Within DFT (PBEsol), the (11-20) surface of Sn5SeTe4 [R-3m] (d_slab = 4.4 Å) is found to have a CBM depth below vacuum of 3.78 eV.
Within HSE06@PBE, the (10-10) surface of potassium silver bromide (KAgBr2) [P-3m1] (d_slab = 11.0 Å) is found to have a CBM depth below vacuum of 2.99 eV.
The (100) surface of GeSiN2O [P2_1] (d_slab = 19.3 Å) was studied in PBE0@PBE, where its CBM depth below vacuum equals 2.98 eV.
Within r2SCAN meta-GGA, the (11-20) surface of Cd5S4Se [R3m] (d_slab = 6.2 Å) is found to have a CBM depth below vacuum of 3.96 eV.
A thin film exposing the (001) face of cadmium oxide (CdO) (thickness ≈ 12 Å, Sr substituted for the outermost Cd) was studied in revPBE+D3(BJ), where its CBM depth below vacuum equals 2.21 eV.
The (010) surface of alpha-V2O5 [Pmmn] (d_slab = 11.6 Å) was studied in DFT-LDA, where its CBM depth below vacuum equals 5.87 eV. Measurements on V2O5 (Pmmn) find an electron affinity of 6.46 eV.
The (010) surface of lithium indium fluoride (LiInF4) [Pbcn] (d_slab = 11.7 Å) was studied in DFT (PBEsol), where its CBM depth below vacuum equals 6.11 eV.
Within SCAN, the (010) surface of Al3PAs2 [Cc] (d_slab = 6.0 Å) is found to have a CBM depth below vacuum of 5.16 eV.
The (0001) surface of 1T-Li2MnO2 (d_slab = 10.5 Å) was studied in PW91, where its CBM depth below vacuum equals 0.69 eV.
The (110) surface of SiSe2 [I-42d] (d_slab = 8.0 Å) was studied in AM05, where its CBM depth below vacuum equals 4.25 eV.
Within HSE06@PBE, the (10-10) surface of wurtzite ZnO [P63mc] (11.4 Å film) is found to have a CBM depth below vacuum of 4.84 eV. In experiments on the (10-10) surface of ZnO (P63mc), the electron affinity is 4.6 eV ((10-10) face).
The (110) surface of BC8 Ge (4.9-Å-thick slab passivated with hydrogen) was studied in DFT (PBE), where its CBM depth below vacuum equals 3.49 eV.
Within r²SCAN+rVV10, a sheet of GeBi2S2Te2 [R3m] (2 layers) (remark: doubtful) is found to have a CBM depth below vacuum of 4.85 eV.
Within DFT (PBE), the (0001) surface of corundum-type In2O3 [R-3c] (9.7 Å film) is found to have a CBM depth below vacuum of 5.11 eV. Experiment gives In2O3 (Ia-3) an electron affinity of 4.5 eV.
Within PBE+D3(BJ), the (11-20) surface of mercury zinc sulfide (HgZn3S4) [P3m1] (d_slab = 3.9 Å) is found to have a CBM depth below vacuum of 3.61 eV.
The (10-10) surface of wurtzite AlAs (d_slab = 6.9 Å) was studied in PBE+D3(BJ), where its CBM depth below vacuum equals 3.67 eV. Experiment gives AlAs (zincblende, F-43m) an electron affinity of 3.5 eV (298 K).
Within DFT (PBEsol), the (010) surface of gallium aluminum antimonide (Ga3AlSb4) [Cm] (d_slab = 4.3 Å) is found to have a CBM depth below vacuum of 3.89 eV.
An atomically thin sheet of W2Se3S [Cm] (number of layers: 1) was studied in r²SCAN+D3(BJ), where its CBM depth below vacuum equals 3.59 eV.
Within r²SCAN+D4, the (11-20) surface of indium gallium nitride (In3GaN4) [R3m] (d_slab = 8.6 Å) is found to have a CBM depth below vacuum of 4.66 eV.
Within DFT-LDA, the (10-10) surface of MgZnO2 [R-3m] (3.5 Å film) is found to have a CBM depth below vacuum of 4.59 eV.
Within DFT (PBEsol), the (11-20) surface of cadmium mercury zinc sulfide (Cd2HgZn2S5) [R3m] (d_slab = 8.0 Å) is found to have a CBM depth below vacuum of 4.34 eV.
The (11-20) surface of Ge2SbAuTe5 [P3m1] (d_slab = 4.2 Å) was studied in DFT-LDA, where its CBM depth below vacuum equals 4.25 eV.
Within DFT (PBEsol), the (010) surface of Pb5S4Se [Immm] (d_slab = 11.9 Å) is found to have a CBM depth below vacuum of 3.40 eV.
Within r2SCAN meta-GGA, the (010) surface of aluminum indium arsenide (Al5InAs6) [Cm] (d_slab = 12.2 Å) is found to have a CBM depth below vacuum of 4.26 eV.